orthorhombic VKRbSb (Pbcm, No. 57) was studied in DFT (PBE), where its volume equals 38.5 Å3/atom.

Within DFT (PBE), Hf2ZrGeO8 (Pmm2) is found to have a volume of 11.2 Å3/atom.

BaSrHfNbO6 (F-43m) was studied in DFT (PBEsol), where its volume equals 13.6 Å3/atom.

Within PET-OMat-S (machine-learned potential), corundum-type Ga₂O₃ ((0001) plane strained biaxially by +2%) is found to have a volume of 10.4 Å3/atom. As measured, unstrained Ga2O3 (C2/m) has a volume of 10.44 Å³/atom (273 K, diffraction).

Within PET-OMat-S (machine-learned potential), tetragonal ordered CoGa₀.₅Al₀.₅ (P4/mmm, No. 123) is found to have a volume of 11.8 Å3/atom.

tetragonal Ag₂LaLi (P4/mmm, No. 123) (+0.8% strain applied along the [110] axis) was studied in DFT (PBEsol), where its volume equals 22.3 Å3/atom.

Within MACE-MPA-0 (machine-learned potential), rhombohedral FeOsLi₂N₆ (R-3, No. 148) (under 8 GPa pressure) is found to have a volume of 9.1 Å3/atom.

tetragonal AuMgNa₄ (I422, No. 97) was studied in DFT (PBEsol), where its volume equals 27.7 Å3/atom.

cubic GaCa₂Li (Fm-3m, No. 225) was studied in PBE+D3(BJ), where its volume equals 25.1 Å3/atom.

Within r2SCAN meta-GGA, rutile GeO2 (P42/mnm) is found to have a volume of 9.3 Å3/atom. Experiment gives it a volume of 9.21 Å³/atom (diffraction).

orthorhombic SnHf₂GeO₈ (Immm, No. 71) ((100) plane strained biaxially by +0.5%) was studied in PET-OMAD-S+D3(BJ) (machine-learned potential), where its volume equals 11.5 Å3/atom.

Within PW91, rhombohedral NiAgSeTe (R3m, No. 160) (under 12 GPa pressure) is found to have a volume of 18.0 Å3/atom.

W3MoO12 (P4mm) was studied in DFT (PBE), where its volume equals 14.4 Å3/atom.

orthorhombic ScBP₂ (Amm2, No. 38) (under 12 GPa pressure) was studied in PET-OMAD-S (machine-learned potential), where its volume equals 13.6 Å3/atom.

cubic FeGdO₃ (Pm-3m, No. 221) (under 20 GPa pressure) was studied in DFT (PBEsol), where its volume equals 9.7 Å3/atom. Experimentally, FeGdO3 (Pnma) at ambient pressure has a volume of 11.50 Å³/atom (diffraction).

orthorhombic CuMgPCl (Pmm2, No. 25) was studied in DFT-LDA, where its volume equals 20.6 Å3/atom.